Calculated properties

DFT-r2SCAN predicts that tetragonal Ca2ZnN2 [#139] has a net moment of 0.00 μB/atom. Boltzmann equation in PET-OMat, on a structure that the potential relaxed and DFT didn't predicts that monoclinic Nd2Si2O7 [#12] (temperature: 300) has a mean lattice thermal conductivity at 300 K by the Boltzmann equation in a learned potential of 4.86 W/(m K), a lattice thermal conductivity in its best direction at 300 K by the Boltzmann equation in a learned potential of 6.94 W/(m K), a lattice thermal conductivity in its worst direction at 300 K by the Boltzmann equation in a learned potential of 3.45 W/(m K), a ratio of the best direction's lattice thermal conductivity to the worst's at 300 K by the Boltzmann equation in a learned potential of 2.01, a mean lattice thermal conductivity with one isotope of each element at 300 K by the Boltzmann equation in a learned potential of 4.90 W/(m K) and a mean width of the phonons, as a share of their frequency, at 300 K by the Boltzmann equation in a learned potential of 2.46 %. In experiments on Nd2Si2O7 (P41), the thermal conductivity is 1.2 W/(m K) (polycrystal, 295 K, steady-state thermoreflectance). DFT-r2SCAN predicts that MnRh [Pm-3m] has a mean absorption of a small sphere in water from 400 to 700 nm of 12.7 μm² per μm³. DFT-r2SCAN predicts that orthorhombic Cs2AgCd [#63] has a volume of 54.6 Å³/atom. DFT-r2SCAN predicts that orthorhombic Y3Au4Zn2 [#44] has a density of 10.46 g/cm³, an energy above competing phases of 19 meV/atom, a cohesive energy of 4.01 eV/atom and a states at Fermi level of 0.67 per eV per atom. Boltzmann equation in r2SCAN+rVV10, with Hg's mass set to 112.4 gives tetragonal ordered Hg0.2Cd0.8Te [#82] (temperature: 300, mass of: Hg, mass: 112.4) a share of the lattice thermal conductivity that is tunnelling between modes at 300 K by the Boltzmann equation in r2SCAN, with one element's mass changed of 6.07 %, a share of the heat-carrying phonons' scattering that is by four-phonon collisions at 300 K by the Boltzmann equation in r2SCAN, with one element's mass changed of 37.9 %, a free path beyond which half of the heat is carried at 300 K by the Boltzmann equation in r2SCAN, with one element's mass changed of 104.8 nm, a lattice thermal conductivity along a at 300 K by the Boltzmann equation in r2SCAN, with one element's mass changed of 2.36 W/(m K), a lattice thermal conductivity along b at 300 K by the Boltzmann equation in r2SCAN, with one element's mass changed of 2.36 W/(m K) and a lattice thermal conductivity along c at 300 K by the Boltzmann equation in r2SCAN, with one element's mass changed of 2.08 W/(m K). DFT-r2SCAN predicts that tetragonal Sr5Ni2Bi [#140] has a volume of 33.2 Å³/atom. Boltzmann equation in r2SCAN, with Ag's mass set to 300 gives Sr5Ag2O8 [I4/mmm] (temperature: 300, mass of: Ag, mass: 300.0) a share of the lattice thermal conductivity that is tunnelling between modes at 300 K by the Boltzmann equation in r2SCAN, with one element's mass changed of 7.78 %, a share of the heat-carrying phonons' scattering that is by four-phonon collisions at 300 K by the Boltzmann equation in r2SCAN, with one element's mass changed of 10.6 %, a free path beyond which half of the heat is carried at 300 K by the Boltzmann equation in r2SCAN, with one element's mass changed of 25.7 nm, a lattice thermal conductivity along a at 300 K by the Boltzmann equation in r2SCAN, with one element's mass changed of 4.82 W/(m K), a lattice thermal conductivity along b at 300 K by the Boltzmann equation in r2SCAN, with one element's mass changed of 4.82 W/(m K) and a lattice thermal conductivity along c at 300 K by the Boltzmann equation in r2SCAN, with one element's mass changed of 5.13 W/(m K). Eliashberg theory (on r2SCAN's linear response, with PBEsol's spin-orbit correction) gives rhombohedral Rh3Te8 [#148] a Sommerfeld coefficient γ in r2SCAN, with any correction for spin-orbit coupling of 11.30 mJ/(mol K²), a superconducting temperature by anisotropic Eliashberg theory in r2SCAN, with any correction for spin-orbit coupling of 0.5 K, an electron-phonon coupling λ of 0.36, a superconducting temperature by isotropic Eliashberg theory of 0.0 K, a product of λ and the phonons' mean square energy in r2SCAN, with any correction for spin-orbit coupling of 83 meV² and a logarithmic mean energy of the phonons that couple in r2SCAN, with any correction for spin-orbit coupling of 12.9 meV. Meep, on r2SCAN with the gap of HSE06 gives rhombohedral NaScO2 [#166] a wire-grid extinction ratio at 193 nm of 17.5 dB and a wire-grid transmittance at 193 nm of 35 %. evGW0 gives InNbO4 [P2/c] a theoretical band gap of 5.39 eV. DFT-r2SCAN gives a (0 1 0) slab of monoclinic Mg2Nb2O7 [#12] an ionization energy of 7.35 eV. DFT-r2SCAN gives a (2 0 1) slab of orthorhombic Sc3Se4 [#65] a work function of 3.82 eV. r2SCAN, with independent particles predicts that hexagonal PrMgPt [#189] has a film's extinction coefficient k at 248 nm of 2.07 and a film's refractive index n at 248 nm of 1.63. r2SCANh predicts that triclinic SrSc2(SeO3)4 [#2] has a theoretical band gap of 5.41 eV. r2SCAN+U predicts that CuGeO3 [P21/c] (remark: without scattering by spins) has a lattice thermal conductivity along a at 300 K by the Boltzmann equation in r2SCAN+U of 10.53 W/(m K), a lattice thermal conductivity along b at 300 K by the Boltzmann equation in r2SCAN+U of 10.53 W/(m K), a lattice thermal conductivity along c at 300 K by the Boltzmann equation in r2SCAN+U of 13.55 W/(m K), a lattice thermal conductivity in its best direction at 300 K by the Boltzmann equation in r2SCAN+U of 14.69 W/(m K) and a mean lattice thermal conductivity with one isotope of each element at 300 K by the Boltzmann equation in r2SCAN+U of 11.85 W/(m K). Boltzmann equation in the hybrid HSE06 gives sinoite (Si2ON2) a share of the lattice thermal conductivity that is tunnelling between modes at 300 K by the Boltzmann equation in HSE06 of 0.25 %, a ratio of the best direction's lattice thermal conductivity to the worst's at 300 K by the Boltzmann equation in HSE06 of 1.29, a lattice thermal conductivity in its worst direction at 300 K by the Boltzmann equation in HSE06 of 76.67 W/(m K), a mean width of the phonons, as a share of their frequency, in HSE06 at 300 K of 0.4 % and a mean lattice thermal conductivity in HSE06 at 300 K of 91.41 W/(m K). r2SCAN+rVV10 predicts that hexagonal Cs6ReAs4 [#186] has an energy of formation of -0.52 eV/atom. r2SCAN+rVV10 gives orthorhombic Sc5Sb4Se [#71] a volume of 24.2 Å³/atom. DFT-r2SCAN predicts that cubic HfRe [#221] has a density of 17.45 g/cm³, an energy above competing phases of 20 meV/atom, a cohesive energy of 7.29 eV/atom and a states at Fermi level of 0.66 per eV per atom. r2SCAN, from the optical spectrum gives PrRuAl4 [Pmma] a plasma energy of the free electrons of 3.56 eV. DFT-r2SCAN gives cubic CdGa5O8 [#216] a volume of 11.2 Å³/atom. r2SCAN+rVV10 predicts that a (10-11) slab of hexagonal Ca(OH)Cl [#186] (remark: perhaps lowered by a distortion) has a surface energy of 0.71 J/m2. DFT-r2SCAN predicts that Mn2AlSi2 [C2/m] has a reflectance at 58.4 nm by TDDFT of 14.4 %, a reflectance at 30.4 nm by TDDFT of 0.32 %, a depth of absorption at 58.4 nm by TDDFT of 17.9 nm and a depth of absorption at 30.4 nm by TDDFT of 48.2 nm. r2SCAN+rVV10 gives monoclinic PdTeI2 [#11] a net moment of 0.00 μB/atom. DFT-r2SCAN predicts that the (201) surface of LuPd2Si [Pnma] has a surface energy of 1.55 J/m2. DFT-PBEsol gives antiperovskite Cr3GaN a density of 7.40 g/cm³, an energy above competing phases of 14 meV/atom and a states at Fermi level of 1.02 per eV per atom. DFT-r2SCAN predicts that tetragonal Cr2Ru [#139] has an energy of formation of 0.16 eV/atom. DFT-r2SCAN predicts that triclinic ZrTi2O6 [#1] has a net moment of 0.00 μB/atom. r2SCAN+U gives triclinic FeVMoO7 [#2] an energy of formation of -2.00 eV/atom. r2SCAN+U predicts that cubic LuCu6O8I [#225] has a bulk modulus of 155 GPa. r2SCAN+U gives trigonal LiMnFeF6 [#150] a largest atomic moment of 4.21 μB, a magnetisation of 0.00 T and a lead of parallel spins over the best other order of -54 meV per magnetic atom.